## ScH2F in P4/mmm
PET-MAD-S 1.6 (machine-learned potential) results
mean atomic volume: 15 Å^3/atom

## Cs2SnF6 in P-3m1
PBEsol results
mean atomic volume: 19 Å^3/atom

## HfCu₂MgO₄ in P6̄m2, no. 187
PET-OMat-S (machine-learned potential) results
mean atomic volume: 12 Å^3/atom

## MnSr₂O₃ in C2/c, no. 15
PBE+U results
mean atomic volume: 16 Å^3/atom

## PtSn₂S₃Se₃ in Cm, no. 8
r2SCAN+rVV10 results
mean atomic volume: 23 Å^3/atom

## ordered AgCl₀.₅I₀.₅ in Amm2, no. 38
rVV10 results
mean atomic volume: 25 Å^3/atom

## polar orthorhombic hafnium oxide in Pca2₁, no. 29, pressure: 5 GPa
MACE-MPA-0 (machine-learned potential) results
mean atomic volume: 11 Å^3/atom
expt.: HfO2 (P21/c) at ambient pressure: volume 11.53 Å³/atom (diffraction)

## B2 TaRu in Pm-3m
PBE results
mean atomic volume: 16 Å^3/atom
expt.: volume 16.19 Å³/atom (diffraction)